NH4Ho(SO4)2·H2O (P21/c): calculated and measured properties

Volume
- calculated, r²SCAN: 9.94 Å³/atom
- experiment: 10.07 Å³/atom (296 K, diffraction)